{"compound": "cubic indium(I) fluoride", "space_group": "#225", "method": "LDA", "electron effective mass [m_0]": 0.10}
{"compound": "YScAl6", "space_group": "P4/mmm", "method": "r2SCAN", "heat of formation [eV per atom]": -0.5}
{"compound": "InTe", "space_group": "Fm-3m", "system": "-2% uniaxial strain along [110]", "method": "HSE03", "calculated VBM–CBM gap [eV]": 0.0, "lab value": "unstrained InTe (I4/mcm): band gap = 0.22 eV (polycrystal, optical absorption)"}
{"compound": "CsKGe2H6", "space_group": "Pm", "system": "on the lattice of RbKGe2H6", "method": "PBEsol", "G_Hill [GPa]": 7.34, "aggregate Young's modulus Y (VRH) [GPa]": 19.33, "polycrystalline Poisson's ratio ν (Hill average)": 0.317, "longitudinal acoustic velocity (polycrystalline average) [km/s]": 2.943, "transverse wave speed cT in a polycrystalline solid [km/s]": 1.522}
{"compound": "hexagonal intermetallic FeGa2Al6", "space_group": "#189", "system": "up-up-down spin configuration", "method": "PBEsol", "cell volume per atom [Å³ per atom]": 15}
{"compound": "cubic sulphur hexafluoride", "space_group": "#229", "system": "pressurized to 6 GPa", "method": "vdW-DF", "calculated minimum direct energy gap [eV]": 4.984}
{"compound": "tetragonal MgCdPbHgSe4", "space_group": "#82", "system": "pressurized to 3 GPa", "method": "GLLB-SC", "calculated minimum direct energy gap [eV]": 2.451}
{"compound": "tetragonal intermetallic FeCu2Ga", "space_group": "#123", "method": "LDA", "lowest q = 0 optical phonon frequency ν_opt (minus sign if imaginary) [cm⁻¹]": 164.6}
{"compound": "tetragonal lithium nickel arsenide LiNi2As2", "space_group": "#139", "method": "r2SCAN", "density of electronic states g(E) within roughly 0.2 eV on either side of the Fermi level [states/eV per atom]": 0.543}
{"compound": "anti-rutile dititanium nitride", "system": "+3% [110]/[001] shear strain", "method": "r2SCAN", "density of electronic states g(E) within roughly 0.2 eV on either side of the Fermi level [states/eV per atom]": 0.454, "strain energy per atom [meV/atom]": 5.310, "shear stress [GPa]": 4.609}
{"compound": "monoclinic tantalum tin platinum sulfide TaSn2PtS8", "space_group": "#10", "method": "r2SCAN+rVV10", "a [Å]": 6.201, "b-axis length [Å]": 3.586, "lattice parameter c [Å]": 11.59, "ρ_calc [g cm⁻³]": 5.604, "average nearest-neighbor distance ⟨dNN⟩ [Å]": 2.494, "conventional unit cell angle β [deg]": 90.06}
{"compound": "tetragonal intermetallic Fe2Pt5Zn", "space_group": "#139", "system": "collinear AFM, moments changing sign from one (110) plane to the next", "method": "PBEsol", "calculated VBM–CBM gap [eV]": 0.0}
{"compound": "Fe3CoNi8", "space_group": "Cmmm", "system": "+1.5% biaxial strain in the (001) plane", "method": "LDA", "calculated VBM–CBM gap [eV]": 0.0}
{"compound": "orthorhombic ordered Cu2CdSi0.5Ge0.5S4", "space_group": "#38", "system": "same cell size and shape as Cu4Zn2SiGeS8", "method": "HSE12s", "calculated VBM–CBM gap [eV]": 2.5}
{"compound": "tetragonal nickel zinc antimonide Ni9ZnSb2", "space_group": "#139", "system": "ordered I4/mmm structure with 67% unlike-atom pairs", "method": "r2SCAN", "ρ_calc [g cm⁻³]": 9.639, "average nearest-neighbor distance ⟨dNN⟩ [Å]": 2.546, "a [Å]": 5.148, "lattice parameter c [Å]": 21.77}
{"compound": "Hf4N3", "space_group": "R-3m", "method": "PET-MAD-S 1.6 (machine-learned potential)", "bulk modulus [GPa]": 198}
{"compound": "monoclinic zirconium palladium silicide Zr3PdSi3", "space_group": "#12", "method": "TM", "density of electronic states g(E) within roughly 0.4 eV on either side of the Fermi level [states/eV per atom]": 0.454}
{"compound": "tetragonal intermetallic PtPd3Fe4", "space_group": "#139", "system": "spin polarization neglected", "method": "AM05", "density of electronic states g(E) within roughly 0.4 eV on either side of the Fermi level [states/eV per atom]": 2.124}
{"compound": "InZnI3", "space_group": "C2/m", "method": "AK13", "calculated VBM–CBM gap [eV]": 3.5}
{"compound": "monoclinic vanadium oxyphosphate", "space_group": "#15", "method": "PET-OMAD-S (machine-learned potential)", "ΘD (elastic) [K]": 564.0}
{"compound": "tetragonal manganese cobalt lead silicide Mn4Co2PbSi", "space_group": "#115", "method": "PET-OMat-S (machine-learned potential)", "remark": "doubtful: it relaxed to a cell whose proportions differ from the given one's by over 8%", "G_Hill [GPa]": 56.43, "aggregate Young's modulus Y (VRH) [GPa]": 139.3, "C11 [GPa]": 194.0, "C12 [GPa]": 22.91, "C13 [GPa]": 74.77, "C33 [GPa]": 86.42}
{"compound": "triclinic Cd2Hg4Se3S3", "space_group": "#1", "system": "(010) in-plane biaxial strain of -1%", "method": "r2SCAN", "cell volume per atom [Å³ per atom]": 27}
{"compound": "hexagonal titanium niobium aluminum carbide TiNb2AlC2", "space_group": "#194", "method": "OFR2", "density of electronic states g(E) within roughly 0.4 eV on either side of the Fermi level [states/eV per atom]": 0.308}
{"compound": "C6N4", "space_group": "P21/c", "system": "+1.6% biaxial strain in the (010) plane", "method": "rev-vdW-DF2", "strain energy per atom [meV/atom]": 0.048, "direction-averaged in-plane stress σip (positive for tension) [GPa]": 0.263}
{"compound": "MgCoGa", "space_group": "P4/nmm", "method": "PET-OMat-S (machine-learned potential)", "G_Hill [GPa]": 29.90, "aggregate Young's modulus Y (VRH) [GPa]": 79.10, "C11 [GPa]": 130.2, "C12 [GPa]": 40.81, "C13 [GPa]": 48.29, "C33 [GPa]": 134.2}
{"compound": "perovskite thallium manganese trifluoride", "system": "uniaxial [001] strain of +2%, laterally clamped", "method": "PBEsol+DMFT", "highest long-lived on-site d-electron moment in the paramagnetic (PM) phase [Bohr magnetons]": 4.906, "max. instantaneous d moment [Bohr magnetons]": 4.916}
{"compound": "hexagonal Bi2Si3O9", "space_group": "#176", "system": "(10-10) in-plane biaxial strain of +1.5%", "method": "r2SCAN", "electron effective mass [m_0]": 0.82}
{"compound": "ZrNbC", "space_group": "P-3m1", "method": "r2SCAN", "a [Å]": 3.218, "lattice parameter c [Å]": 20.89, "ρ_calc [g cm⁻³]": 6.954, "average nearest-neighbor distance ⟨dNN⟩ [Å]": 2.242, "d_min(C–first shell) [Å]": 2.201, "d_max from C to its first coordination shell [Å]": 2.306}
{"compound": "hexagonal IrNi3SiGe", "space_group": "#187", "method": "LDA", "heat of formation [eV per atom]": -0.3}
{"compound": "CoNi8CuSn2", "space_group": "P3m1", "method": "PBEsol", "heat of formation [eV per atom]": 0.0}
{"compound": "monoclinic strontium bismuth oxide Sr2Bi2O7", "space_group": "#12", "method": "r2SCAN", "calculated VBM–CBM gap [eV]": 1.4}
{"compound": "tetragonal intermetallic FeAlSn", "space_group": "#107", "system": "same cell size and shape as FeAlGe", "method": "r2SCAN", "net spin moment [μB per atom]": 0.3}